Calculated properties

* Mn-Ni compound MnNi7 (Fm-3m, cubic): hybrid DFT (HSE06) formation enthalpy -0.1 eV/atom
* rhombohedral BaTiO3, pressurized to 15 GPa: DFT (PBEsol) (remark: doubtful: two programs disagree under PBEsol; without LO-TO splitting) ω_max(Γ) 529 cm^-1 [measured: BaTiO3 (R3m) at ambient pressure: highest zone-centre phonon 522 cm⁻¹ (single crystal, Raman scattering)]